As measured, YNiSb (F-43m) has a volume of 20.96 Å³/atom (diffraction). We ran optB86b-vdW on cubic YNiSb in F-43m and found that its volume is 21.0 Å³ per atom.

Experiment gives LuFe2O4 (R-3m) a volume of 12.34 Å³/atom (diffraction). We ran LAK on rhombohedral LuFe₂O₄ in R-3m and found that its volume is 12.4 Å³ per atom.

We ran vdW-DF-cx on BaV2O6·H2O in P212121 and found that its volume is 13.4 Å³ per atom.

In the lab, Gd5Si3 (P63/mcm) shows a volume of 25.19 Å³/atom (diffraction). When hexagonal Gd₅Si₃ in P6₃/mcm is calculated with PBE, the volume is 25.5 Å³ per atom.

Experimentally, LiGaSe2 (Pna21) has a volume of 22.98 Å³/atom (diffraction). When orthorhombic LiGaSe₂ is calculated with PBE+D3, the volume is 22.9 Å³ per atom.

As measured, LiBO2 (P21/c) has a volume of 9.26 Å³/atom (diffraction). When LiBO2 in P21/c is calculated with optB86b-vdW, the volume is 9.2 Å³ per atom.

We ran vdW-DF3-opt2 on cubic CsOs₂O₆ in Fd-3m and found that its volume is 14.6 Å³ per atom.

We ran optB88-vdW on tetragonal RuIn₃ in P4₂/mnm and found that its volume is 23.0 Å³ per atom.

In experiments on BaFeF4 (Cmc21), the volume is 15.33 Å³/atom (diffraction). When BaFeF4 in Cmc21 is calculated with PBE+U, the volume is 16.1 Å³ per atom.

In experiments on BiSbO4 (C2/c), the volume is 12.86 Å³/atom (293 K, diffraction). When kyawthuite (BiSbO4) in C2/c is calculated with r²SCAN, the volume is 13.1 Å³ per atom.

In the lab, Sn2P2S6 (Pc) shows a volume of 22.86 Å³/atom (diffraction). When Sn2P2S6 in Pc is calculated with SCAN, the volume is 24.2 Å³ per atom.

When monoclinic Ba(N₃)₂ in P2₁/m is calculated with LDA, the volume is 14.9 Å³ per atom.

Measurements on Pd2Ga (Pnma) find a volume of 14.43 Å³/atom (295 K, diffraction). When orthorhombic Pd₂Ga in Pnma is calculated with SCAN, the volume is 14.4 Å³ per atom.

When Yb2CdS4 (Fd-3m) is measured, the volume is 24.24 Å³/atom (diffraction). We ran HSE06+D3 on cubic Yb₂CdS₄ in Fd-3m and found that its volume is 23.6 Å³ per atom.

Experiment gives CaMgSi2O6 (C2/c) a volume of 10.98 Å³/atom (diffraction). When diopside (CaMgSi₂O₆) is calculated with PBE, the volume is 11.4 Å³ per atom.

Measurements on Hf5Sn3 (P63/mcm) find a volume of 21.79 Å³/atom (diffraction). When hexagonal Hf₅Sn₃ in P6₃/mcm is calculated with revPBE+D3, the volume is 21.3 Å³ per atom.